First-principles data

[optB88-vdW] Nb3Se2 (#139), sheet, layer count 2: density of states within about 0.2 eV of the Fermi energy = 0.376 states/eV per atom
[r2SCAN+D3(BJ)] NbMoN2 (Pmma), neutral Mo vacancy, 32-atom cell: density of states within about 0.4 eV of the Fermi energy = 0.369 states/eV per atom
[r2SCAN+SOC] Ta2W9Mo (#139), neutral vacancy on the tantalum sublattice (VTa), 24-atom supercell: density of states within about 0.4 eV of the Fermi energy = 0.482 states/eV per atom
[r2SCAN+SOC] W3MoC2 (#10), neutral vacancy on the carbon sublattice (VC) (site 2 of 4), 36-site supercell, all Δμ = 0 relative to the elemental phases: defect formation energy = 0.60 eV
[HSEsol] Cd2HgTe3 (#36): cell volume per atom = 34.0 Å³/atom
[PET-MAD-S 1.6 (machine-learned potential)] Cu4Al4S4TeSe3 (#6): K_0 = 68 GPa
[r2SCAN+rVV10] CrPd2Au6 (C2/m) (remark: not the ground state): density of states within about 0.2 eV of the Fermi energy = 0.395 states/eV per atom, near-E_F spin polarization = 24.77 %, maximum local spin moment = 3.824 μB
[r2SCAN meta-GGA] Fe7Ni (R-3m), neutral Fe vacancy (site 3 of 4), 32-atom cell, Fe-rich: defect formation energy = 2.07 eV
[r2SCAN meta-GGA] HfZr2Cr2N5 (C2/m), (100) surface, 10.4 Å film (remark: doubtful): workfunction = 3.09 eV
[DFT (PBEsol)] α-nickel molybdate, indium incorporated on the nickel sublattice (InNi) (site 2 of 2), 1-in-4 replacement: M_tot per cell = 5 μB, maximum local spin moment = 1.450 μB
[HISS] bowieite (rhodium sesquisulfide), (010) surface, 8.9 Å thick layer: calculated minimum direct energy gap = 1.022 eV [lab value: bulk Rh2S3 (Pbcn): band gap = 0.8 eV (300 K, thermal activation)]
[r2SCAN meta-GGA] monoclinic cesium trichlorostannate(001) slab, 23.0 Å thick layer: calculated minimum direct energy gap = 2.970 eV [lab value: CsSnCl3 (P21/c): optical gap = 3.33 eV (at room temperature, by UV-visible absorption spectroscopy, on a powder)]
[MEAM (force field)] D019 TiCo3 (P63/mmc), (0001) surface, 8.2 Å film: E_surf = 2.41 J/m2
[PBEsol+D3(BJ)] CdHg2Zn2S5 (R3m), (11-20) surface, 4.0 Å film: calculated minimum direct energy gap = 2.262 eV
[DFT (PBEsol)] TiRuCoAl (#216): K_0 = 217 GPa
[GW (G₀W₀@r2SCAN)] rhombohedral perovskite BiAlO3: calculated maximum bandgap in the neighbourhood of the Fermi energy = 3.973 eV, calculated occupied-unoccupied gap = 3.973 eV